Calculated properties

rev-vdW-DF2 predicts that Ag2KPS4 [I-42m] has an a-axis length of 6.630 Å and a c-axis lattice parameter of 8.147 Å. When Ag2KPS4 (I-42m) is measured, a = 6.598, c = 8.155 Å (single crystal, 293 K, single-crystal X-ray diffraction). PBE0 gives rock-salt CaTe [Fm-3m] an average volume per atom of 32.5 Å³/atom. In the lab, it shows a volume of 31.93 Å³/atom (diffraction). HSE06 with spin-orbit coupling gives rock-salt AgCl [Fm-3m] (on the r2SCAN structure) a calculated bandgap of 2.38 eV. When it is measured, the band gap is 3.2 eV (indirect). r2SCANh predicts that corundum-type Mg4Ta2O9 [P-3c1] (remark: the highest of several in any direction) has an ωLO(q → 0) of 821 cm⁻¹. r2SCAN gives Cu3Au-type HfRh3 an average volume per atom of 15.0 Å³/atom. Measurements on it find a volume of 14.96 Å³/atom (diffraction). revPBE predicts that Ba2YInTe5 [Cmc21] has a calculated smallest valence-to-conduction band separation at the same k-point of 0.82 eV. Experimentally, it has a band gap of 1.36 eV (powder, diffuse reflectance). vdW-DF2 predicts that PbPt [P63/mmc] has an average volume per atom of 26.5 Å³/atom. Experiment gives PbPt (P63/mmc) a volume of 21.49 Å³/atom (diffraction). r2SCAN predicts that Ca3Fe2O12Si3 [Ia-3d] has a polycrystalline shear modulus G of 87.4 GPa, a Young's modulus (isotropic average) of 221 GPa, an isotropic transverse contraction ratio of 0.262, a C11 of 283 GPa, a C12 of 90.6 GPa and a C13 of 90.6 GPa. When it is measured, the shear modulus is 90 GPa (andradite garnet), the C11 is 289 GPa (andradite, garnet, single crystal, 298 K, 96 mol% andradite) and the C12 is 92 GPa (andradite, garnet, single crystal, 298 K, 96 mol% andradite). HSE06 with spin-orbit coupling gives AsGa (geometry optimized with r2SCAN) a calculated bandgap of 1.24 eV. Experimentally, it has a band gap of 1.42 eV (cubic, direct). r2SCAN+D3 predicts that α-AgGaO2 [R-3m] has an average volume per atom of 11.8 Å³/atom. Experimentally, AgGaO2 (Pna21) has a volume of 13.59 Å³/atom (293 K, diffraction). SCAN predicts that scheelite-type BaO4W has a C33 of 82.5 GPa, a C44 of 29.6 GPa and a C66 of 40.1 GPa. AM05 gives CoSb3 [Im-3] a C33 of 205 GPa, a C44 of 54.0 GPa and a C66 of 54.0 GPa. HSE06, corrected for spin-orbit coupling gives TaCl4 [C2/m] a calculated smallest valence-to-conduction band separation at the same k-point of 2.26 eV. PBE0 predicts that rhombohedral Sb2Te3 has a polycrystalline shear modulus G of 10.3 GPa, a Young's modulus (isotropic average) of 25.5 GPa, an isotropic transverse contraction ratio of 0.236, a C11 of 67.1 GPa, a C12 of 17.3 GPa and a C13 of 6.4 GPa. Experimentally, it has a shear modulus of 18 GPa (polycrystal, 300 K, resonant ultrasound) and a Young's modulus of 45 GPa (polycrystal, 300 K, resonant ultrasound). r2SCAN+rVV10 gives rock-salt NY [Fm-3m] a calculated bandgap of 0.54 eV. Measurements on it find a band gap of 1.5 eV. PBEsol predicts that anti-La2O3-type Mg3Sb2 has an average volume per atom of 25.8 Å³/atom. Experimentally, it has a volume of 26.18 Å³/atom (diffraction). PBEsol predicts that B2 NiTi [Pm-3m] has an average volume per atom of 13.1 Å³/atom. In the lab, NiTi (P21/m) shows a volume of 13.73 Å³/atom (diffraction). revTPSS gives Au2V [Cmcm] an average volume per atom of 16.0 Å³/atom. In experiments on it, the volume is 15.93 Å³/atom (diffraction). r2SCAN0 gives Tl-2212 (Ba2CaCu2O8Tl2) (remark: in its own antiferromagnetic order) a total magnetic moment per atom of 0.00 μB per atom. vdW-DF3-opt2 predicts that rock-salt EuSe [Fm-3m] has a ΔEf of -2.10 eV per atom. As measured, it has a formation enthalpy of -450.4 kJ/mol, or -2.334 eV/atom (298.15 K, derived from mean atomisation enthalpy, Knudsen effusion mass spectrometry). an optimally tuned hybrid predicts that rock-salt FK (geometry optimized with r2SCAN) has a calculated smallest valence-to-conduction band separation at the same k-point of 11.69 eV. In experiments on it, the band gap is 10.8 eV (rock salt, mostly low-temperature values). B3LYP gives α-Fe2O3 a ΔEf of -1.78 eV per atom. In the lab, Fe2O3 (R-3c) shows a formation enthalpy of -824.2 kJ/mol (α, 298 K). G0W0 from HSE06 predicts that InKS2 [C2/c] (at the r2SCAN+rVV10 geometry) has a calculated bandgap of 4.11 eV. B3LYP predicts that scheelite SrWO4 [I41/a] has a static dielectric constant ε0 of 8.9. In experiments on it, the static permittivity is 7.9 (ceramic, microwave frequency). G0W0 from PBE predicts that Ba3GeS5 [Pnma] (at the r2SCAN+rVV10 geometry) has a calculated bandgap of 3.58 eV. In experiments on it, the band gap is 3.0 eV (orthorhombic, single crystal). r2SCAN gives BiCuOSe [P4/nmm] a B0 of 86 GPa. Experiment gives it a bulk modulus of 83 GPa (powder, synchrotron XRD in diamond anvil cell). revPBE+D3 predicts that terbium iron garnet (Fe5O12Tb3) has a polycrystalline shear modulus G of 67.0 GPa, a Young's modulus (isotropic average) of 175 GPa, an isotropic transverse contraction ratio of 0.306, a C11 of 240 GPa, a C12 of 105 GPa and a C13 of 105 GPa. r2SCAN+rVV10 gives siderite (FeCO3) [R-3c] (remark: in its own antiferromagnetic order) a total magnetic moment per atom of 0.00 μB per atom. rVV10 gives AuI [P42/ncm] an a-axis length of 4.368 Å and a c-axis lattice parameter of 13.905 Å. Experimentally, AuI (P42/ncm) has a = 4.36 Å (AuI type, tetragonal). B3LYP predicts that orthorhombic CdCu2GeS4 has a calculated bandgap of 1.76 eV. In the lab, it shows a band gap of 2.05 eV (orthorhombic wurtzite-like, quoted from earlier experiment). r2SCAN+rVV10 gives CdCl2 [R-3m] a highest vibrational frequency at Γ including longitudinal-transverse optical splitting of 238 cm⁻¹. r2SCAN+D3 predicts that wulfenite (PbMoO4) [I41/a] (remark: D3 may have made this false; of the electrons alone, at long wavelengths) has a refractive index (RI) of 2.23 and a birefringence Δn of 0.0925. In the lab, it shows a refractive index of 2.38 (at 633 nm, higher of two principal indices) and a size of the birefringence of 0.122 (wulfenite, at 589 nm).